RbSb2F7 (P21/c): calculated and measured properties

Density
- calculated, r²SCAN+rVV10: 4.51 g/cm³
- experiment: 4.328 g/cm³ (monoclinic)

Volume
- calculated, r²SCAN+rVV10: 17.01 Å³/atom
- experiment: 18.00 Å³/atom (diffraction)